Calculated properties

MS-B86bl gives Rb4SSe in P4/mmm (remark: doubtful) an orientationally averaged effective hole mass (harmonic average) of 3.429 m_e.
HSE gives Pd2ZnAl in P4/mmm a lowest q = 0 optical phonon frequency ν_opt (minus sign if imaginary) of 102.2 cm^-1.
PBEsol+D3(BJ) gives ordered In0.5Ga0.5P in P3m1 a calculated minimum direct band gap of 0.710 eV. As measured, In0.5Ga0.5P (alloy, F-43m) has a band gap of 1.9 eV (298 K, direct, random alloy (disordered Ga/In)).
HSE06+D3 predicts that I6 Li2 Te1 in P-31m has an average volume per atom of 36.2 A^3/atom.
r²SCAN gives TaRh2Al3 in P4/mmm an average volume per atom of 14.3 A^3/atom.
r²SCAN predicts that Rb2PdF3Br in Amm2 (remark: without LO-TO splitting) has a highest Γ-point phonon frequency of 506 cm^-1.
r2SCAN+D3(BJ) gives Cd1 Cl6 Cs2 Sr1 in Fm-3m a calculated minimum direct band gap of 4.811 eV.
HSE predicts that Ga4 Ge1 Se2 Si1 in I-4 has a calculated bandgap energy of 1.46 eV.
LDA predicts that Ir1 Rh1 Ru1 W1 in Pmmm has a density of states within about 0.2 eV of the Fermi energy of 0.490 states/eV per atom and an average vF of 5.608 10⁵ m/s.
r2SCAN+D3(BJ) gives S7 Se1 Sn1 W3 in P3m1 a lattice parameter a of 3.283 angstrom, a c-axis length of 24.84 angstrom, a ρ_calc of 6.974 g/cc and a nearest-neighbor distance averaged over all atoms of 2.458 angstrom.
GGA-PBEsol predicts that As5 Ga1 In6 Sb2 in R3m (remark: without LO-TO splitting) has a highest Γ-point phonon frequency of 242 cm^-1.
PET-MAD-S 1.6 (machine-learned potential) predicts that Bi1 K2 Li4 Sb1 in Pmm2 has a bulk modulus of 18 GPa.
r²SCAN predicts that Fe1 Si1 in R-3m has a density of states within about 0.4 eV of the Fermi energy of 0.492 states/eV per atom, a GH of 131.8 GPa, a VRH-averaged elastic modulus E of 340.3 GPa, an elastic stiffness constant C11 of 437.3 GPa, an elastic stiffness constant C12 of 175.9 GPa and an elastic stiffness constant C13 of 199.1 GPa. When Fe1 Si1 (P213) is measured, the shear modulus is 116.5 GPa (ultrasonic interferometry with synchrotron X-rays) and the Young's modulus is 312 GPa (polycrystal, 273 K, flexural resonance).
HSE predicts that Cs1 Rb1 Se1 in F-43m has a calculated bandgap energy of 2.62 eV.
mBEEF gives Cd2 Pd1 in I4/mcm a density of states within about 0.4 eV of the Fermi energy of 0.282 states/eV per atom.
rVV10 predicts that Hf1 S2 Se2 Sn1 in Cm (-4.5% strain along the [001] axis, no transverse cell relaxation) (remark: without LO-TO splitting) has a highest Γ-point phonon frequency of 309 cm^-1.